First-principles data

HfGeO4 (space group I-4m2) by DFT-PBEsol → density 7.042 g/cm³, mean distance to the nearest neighbour 1.933 Å, lattice constant a 3.826 Å, lattice constant c 10.15 Å, mean distance from the Ge site to its 6 nearest neighbours 1.932 Å
PbAl2HfO6 (space group I-42m, tetragonal) by DFT-PBEsol (remark: doubtful) → mean electron mass 1.00 electron masses
Rb2Y2S3O (space group Pm, monoclinic) by DFT-r2SCAN → volume 25.3 Å³ per atom
Ge2ZrTiO6 (space group Pmm2) by DFT-HSE06 → computed smallest direct gap 3.174 eV
Sb2SSeTe (space group R3m), -0.75% biaxial strain in the (0001) plane by PBE+D3(BJ) (remark: without LO-TO splitting) → top optical phonon 215 cm⁻¹
LiIn7 (space group P-6m2, hexagonal) by DFT-PBEsol → energy of formation -0.05 eV per atom
chromium aluminium carbide MAX phase (space group P63/mmc, hexagonal) by DFT-PBEsol → computed band gap 0.00 eV [experiment: band gap = 0 eV (a metal, no gap)]
CdZn5O6 (space group Pmm2, orthorhombic), +2.4% (001) biaxial strain by DFT-PBE → longest distance from Zn to its first shell of neighbours 2.027 Å, strain normal to the (001) plane -3.841 %
BaSrZr2O6 (space group P4/mmm, tetragonal) by rSCAN → volume 14.5 Å³ per atom
Li8GeO6 (space group R-3, rhombohedral) by SevenNet-l3i5+D3(BJ) (machine-learned potential) → lowest optical phonon at the zone centre (negative if imaginary) 214.8 cm⁻¹
geikielite (magnesium titanium trioxide) (space group R-3, rhombohedral), +2% (0001) biaxial strain by PET-OMAD-S (machine-learned potential) → volume 10.5 Å³ per atom [experiment: unstrained MgTiO3 (R-3): volume = 10.26 Å³/atom (diffraction)]
K8Cu3Co2O10 (space group Cm) by PBE+U → energy of formation -1.40 eV per atom
Zn6GaBi (space group R-3m, rhombohedral) by rev-vdW-DF2 → density of states within about 0.2 eV of the Fermi level 0.335 states/eV per atom
TaNbO5 (space group C2/m) by DFT-PBE → lattice constant a 13.71 Å, lattice constant b 7.771 Å, lattice constant c 3.861 Å, density 5.954 g/cm³, mean distance to the nearest neighbour 1.942 Å, β of the conventional cell 106.2 °
In3GaPAs3 (space group Pmm2, orthorhombic) by WC → lowest optical phonon at the zone centre (negative if imaginary) 43.47 cm⁻¹
Cd2HgTe3 (space group I-4m2, tetragonal), -1.6% (001) biaxial strain by DFT-r2SCAN → computed band gap 0.53 eV